formula & space group & case & method & remark & result & expt. \\
\hline
2H-CuScO$_{2}$ & - & (11$\bar{2}$0)-oriented surface, d$_{slab}$ = 4.8 Å & GGA-PBE & - & calculated lowest direct bandgap 2.118 eV & bulk CuScO2 (3-layer polytype, R-3m): optical gap 3.88 eV (powder, UV-vis absorption spectra) \\
NbSiC$_{2}$ & P3m1, no. 156 & - & GGA-PBE & - & electronic DOS in a window of about ±0.4 eV centered on the Fermi energy 0.293 states/eV per atom & - \\
PtCu & P$\bar{6}$m2, no. 187 & - & GGA-PBE & - & average v$_{F}$ 7.174 10⁵ m/s & - \\
Ga2Al3P2As3 & Imm2 & (100) surface, 4.0 Å film & HSE06@PBE & - & calculated band gap 2.61 eV & - \\
ScAlIn2O6 & R3 & - & GGA-PBEsol & - & E$_{form}$ -2.48 eV/atom & - \\
Sn3ZnO4 & Pmm2 & neutral O vacancy (next to 4 Sn), 32-atom cell & PBE+D3(BJ) & - & average outward breathing displacement of the defect's nearest neighbours -0.065 Å; displacement d$_{max}$ of the most displaced host atom 0.086 Å & - \\
CuZr2 & I4/mmm & (110) surface, 9.0 Å film & DFT-LDA & - & WF 4.17 eV & - \\
ordered Hf$_{0.25}$Zr$_{0.75}$O$_{2}$ & Amm2, no. 38 & neutral V$_\text{O}$ center (site 3 of 6), 24-atom supercell & GGA-PBE & - & displacement d$_{max}$ of the most displaced host atom 0.096 Å & - \\
Sn$_{2}$GeC & P$\bar{4}$m2, no. 115 & - & r²SCAN & - & electronic DOS in a window of about ±0.4 eV centered on the Fermi energy 0.162 states/eV per atom & - \\
SnSi$_{5}$C$_{6}$ & P3m1, no. 156 & - & HSE & - & calculated maximum gap around the Fermi energy 1.560 eV; calculated HOMO-LUMO gap 1.560 eV & - \\
rutile (TiO$_{2}$) & - & (110)-oriented surface, d$_{slab}$ = 12.9 Å & MACE-MPA-0+D3(BJ) (machine-learned potential) & - & E$_{surf}$ 0.70 J m-2 & TiO2 (rutile, P42/mnm): mean surface energy 2.2 J/m² (anhydrous surface) \\
Mg2Sn & - & (111) film, about 12 Å thick & GGA-PBE & - & IP 3.39 eV & - \\
TiSnS$_{4}$ & P2/m, no. 10 & neutral V$_\text{Sn}$ center, 24-atom supercell & GGA-PBE & doubtful: the cell, or its vacuum, may be too small for this result & electronic DOS in a window of about ±0.4 eV centered on the Fermi energy 0.191 states/eV per atom & - \\
ordered In$_{0.5}$Ga$_{0.5}$Sb$_{0.25}$P$_{0.75}$ & R3m, no. 160 & - & PET-MAD-S 1.6 (machine-learned potential) & doubtful: the cell and its end members may not have kept one structure & mixing enthalpy with respect to R3m InGaP$_{2}$ and R3m InGaSb$_{2}$ 74.54 meV atom⁻¹ & - \\
CdZn4Te5 & R3m & (11-20) surface, 8.7 Å film & DFT-LDA & - & electron affinity (EA) 3.50 eV & - \\
ZrVF$_{6}$ & I4/mmm, no. 139 & Mo$_\text{V}$ center, sublattice concentration 1/4 & r²SCAN & - & total spin magnetic moment of the cell 1 μB; highest spin moment of any atom 2.182 μB & - \\